Simulation summary

Crystal; Space group; System; Method; Remark; Result; experiment
Sr₃N₂; P-3m1; -; r²SCAN; -; "density 3.85 g/cm³; energy above competing phases 88 meV/atom; cohesive energy 3.59 eV/atom; states at Fermi level 0.32 per eV per atom"; -
Fe₃Pd₁₃; P4/mmm; -; r²SCAN; -; bulk modulus 185 GPa; -
La₂PtGe₃(02-21) surface; P-3m1; -; r²SCAN; -; work function 3.5 eV; -
Rb₂LiFeF₆; Fm-3m; -; r2SCAN+U; -; bulk modulus 50 GPa; -
rock-salt SrTe; Fm-3m; -; HSE; -; "calculated least direct gap 3.26 eV; calculated band gap with spin-orbit coupling 2.14 eV"; smallest direct gap 3.6 eV (optical spectroscopy)
Pd7Zn; Fm-3m; -; revTPSS; -; volume 14 Å³ per atom; -
Ruddlesden-Popper K₃Mn₂F₇; -; -; r2SCAN+U; -; "density 3.17 g/cm³; energy above competing phases 0 meV/atom"; -
LiNbO₂; P6₃/mmc; -; HSE; -; volume 9 Å³ per atom; volume 9.66 Å³/atom (diffraction)
Rb₃Hg₄Bi₂(112) surface; C2/m; -; r2SCAN+rVV10; -; ionization potential 3.4 eV; -
LuSnSbO₆; P312; -; DD-RSH-CAM with spin-orbit coupling; -; calculated band gap 6.3 eV; -
Ho₆CoPb₂; P-62m; -; r²SCAN; 4f moments left out; "largest atomic moment 0.59 μB; magnetisation 0.14 T; size of the spin polarisation at Fermi level 41 %"; -
ScTi5N6; C2/m; (131) surface; r²SCAN; -; work function 2.5 eV; -
Rb₂SiAs₂; Ibam; -; r2SCAN+rVV10; -; formation energy -0.6 eV per atom; -
Ra8Sb4O17; Cm; -; G0W0 from r2SCAN; -; "least direct gap by G0W0 from r2SCAN 4.11 eV; excess of the least direct gap over the band gap by G0W0 from r2SCAN 0.35 eV"; -
ErNbSi; P4/nmm; -; r²SCAN; 4f levels left out; calculated band gap 0.0 eV; -
La₂NiSn₆; Amm2; -; r²SCAN; -; "density 7.25 g/cm³; energy above competing phases -1 meV/atom; cohesive energy 4.14 eV/atom; states at Fermi level 0.29 per eV per atom"; -
Ti₃SnO₈; Cmmm; -; AFQMC on cohesion (against r2SCAN); -; correction by AFQMC to the cohesive energy -0.11 eV per atom; -
Co2AlSi; Fm-3m; (331) surface; r²SCAN; -; surface energy 2.2 J/m²; -
SrInI₃; Cmcm; -; r2SCAN+rVV10; the crystal is unstable; energy to give off solid I 0.92 eV per I atom; -
TiTa₄; C2/m; -; r2SCAN, from the Fermi surface; -; mean plasma frequency 6.08 eV; -
AgCdAlTe₃(51-2) surface; Cm; -; r2SCAN+rVV10; -; surface energy 0.4 J/m²; -
NaBaBS3; C2/m; -; G0W0 with spin-orbit coupling; -; calculated band gap 4.1 eV; -
LiNb2O5; P-1; -; HSE; -; calculated band gap 1.3 eV; -
TiMnFe4; F-43m; (111) surface; r²SCAN; -; surface energy 2.3 J/m²; -